{"formula": "PdNi3Si4", "sg": "Pm", "case": "+1.5% biaxial strain in the (001) plane", "xc": "WC", "density of states within about 0.2 eV of the Fermi energy [states/eV per atom]": 0.256}
{"formula": "InAlP2", "sg": "P3m1", "case": "+3% uniaxial strain along [1-100]", "experiment": "In0.5Al0.5P (zincblende random alloy, F-43m): smallest direct gap 2.6 eV (film, low-temperature optical absorption)", "xc": "GLLB-SC", "calculated band gap Eg [eV]": 1.88}
{"formula": "monoclinic In2GeSiO7", "sg": "Cm", "case": "-0.75% biaxial strain in the (100) plane", "xc": "PBE", "lowest ω_opt(Γ) (< 0 if imaginary) [cm⁻¹]": 93.99}
{"formula": "trigonal InGa3TeSe3", "sg": "P3m1", "case": "+3% uniaxial strain along [11-20], other dimensions held", "xc": "PBE+D3(BJ)", "remark": "without LO-TO splitting", "highest optical phonon frequency at Γ [cm⁻¹]": 281}
{"formula": "monoclinic Fe3CoPt8", "sg": "P2/m", "xc": "PET-OMat-S (machine-learned potential)", "remark": "not the ground state", "formation enthalpy [eV atom⁻¹]": -0.21}
{"formula": "orthorhombic LiSr2InSb2", "sg": "Pmn2_1", "case": "+1.5% shear strain between [010] and [001]", "xc": "PBE", "calculated band gap Eg [eV]": 0.00}
{"formula": "tetragonal AgGaO2", "sg": "P4/mmm", "experiment": "AgGaO2 (Pna21): volume 13.59 Å³/atom (293 K, diffraction)", "xc": "LDA", "mean atomic volume [Å3/atom]": 12.2}
{"formula": "cubic Al4P3N", "sg": "P-43m", "xc": "r2SCAN", "me* [m₀]": 0.27}
{"formula": "tetragonal InTaO4", "sg": "P-4m2", "xc": "HSE06@PBE", "calculated band gap Eg [eV]": 4.63}
{"formula": "trigonal MgZnSSe", "sg": "P3m1", "case": "+0.8% uniaxial strain along [0001]", "xc": "GLLB-SC", "calculated band gap Eg [eV]": 3.40}
{"formula": "rock-salt TiC", "sg": "Fm-3m", "case": "+3% biaxial strain in the (111) plane", "xc": "PBE", "total DOS at the Fermi energy [states/eV per atom]": 0.162, "strain energy per atom [meV/atom]": 28.05, "mean in-plane stress (negative in compression) [GPa]": 14.26}
{"formula": "rhombohedral NiPt", "sg": "R-3m", "xc": "MEAM (force field)", "relative energy vs. the P2 polymorph [meV/atom]": 25.78}